Calculated properties

We ran r²SCAN on Sr$_{3}$GeO$_{5}$ [P4/ncc, No. 130] (temperature: 300) and found that its lattice thermal conductivity along c at 300 K by the Boltzmann equation in r2SCAN is 2.16 W/(m K).

We ran DD-r2SCANH with spin-orbit coupling on As$_{2}$SeS$_{2}$ [Pmn2$_{1}$, No. 31] and found that its excess of the least direct gap over the band gap by DD-r2SCANH is 0.15 eV.

When the (10-17) surface of LaSc(BO3)2 [R-3] is calculated with r²SCAN, the surface energy is 0.99 J/m2.

We ran r²SCAN on a (201)-oriented surface of Sr$_{3}$GeN$_{2}$ [P4/mbm, No. 127] and found that its surface energy is 0.69 J/m2.

When Fe$_{2}$Al [I4/mmm, No. 139] is calculated with phonons alone in PBEsol, with the spins held in order, at 300 K, the phonon-limited resistivity at 300 K is 20.02 μΩ cm and the phonon-limited mean free path of electrons at 300 K is 5.7 nm.

When CuAl$_{3}$As$_{2}$Te$_{2}$ [P-4m2, No. 115] (temperature: 300) is calculated with r²SCAN, the lattice thermal conductivity in its best direction at 300 K by the Boltzmann equation in r2SCAN is 17.26 W/(m K), the mean lattice thermal conductivity with one isotope of each element at 300 K by the Boltzmann equation in r2SCAN is 14.66 W/(m K), the share of the heat-carrying phonons' scattering that is by four-phonon collisions at 300 K by the Boltzmann equation in r2SCAN is 15.7 %, the free path beyond which half of the heat is carried at 300 K by the Boltzmann equation in r2SCAN is 90.1 nm, the lattice thermal conductivity along a at 300 K by the Boltzmann equation in r2SCAN is 17.26 W/(m K) and the lattice thermal conductivity along b at 300 K by the Boltzmann equation in r2SCAN is 17.26 W/(m K).

We ran r2SCAN, from the Fermi surface on MnAg$_{2}$ [Immm, No. 71] and found that its mean plasma frequency is 7.15 eV.

We ran r2SCANh, of the electrons alone, at long wavelengths on Cu$_{3}$SiSe$_{3}$ [R-3, No. 148] and found that its birefringence is 0.018 and its refractive index is 2.648.

When InAlSe$_{2}$ [I4/mcm, No. 140] is calculated with r2SCAN+rVV10, the density is 4.91 g/cm³, the energy above competing phases is 50 meV/atom, the cohesive energy is 3.73 eV/atom and the states at Fermi level is 0.02 per eV per atom.

We ran HSE on orthorhombic SrPbO3 [Pnma] and found that its computed least direct gap is 1.41 eV, its density is 7.82 g/cm³ and its energy above competing phases is -8 meV/atom. Measurements on it find a band gap of 1.76 eV (optical) and a density of 7.828 g/cm³ (perovskite, from unit-cell volume).

When W$_{2}$Se$_{3}$S [R3m, No. 160] is calculated with r2SCAN+rVV10, the computed band gap is 0.59 eV.

When Sm$_{2}$Al$_{3}$O$_{6}$N [P-42$_{1}$m, No. 113] is calculated with r²SCAN, the density is 5.29 g/cm³ and the energy above competing phases is 93 meV/atom.